K2NiSe2 (Immm) by DFT (PBEsol) => mean atomic volume 24.9 Å³ per atom
tantalum diarsenide (P-1) by SCAN+rVV10 => mean atomic volume 17.6 Å³ per atom
ilmenite-type lithium metaniobate by optB86b-vdW => mean atomic volume 11.1 Å³ per atom; vs experiment: volume = 11.26 Å³/atom (diffraction)
Hg2SSe (P-4m2) by HSE12 => mean atomic volume 27.5 Å³ per atom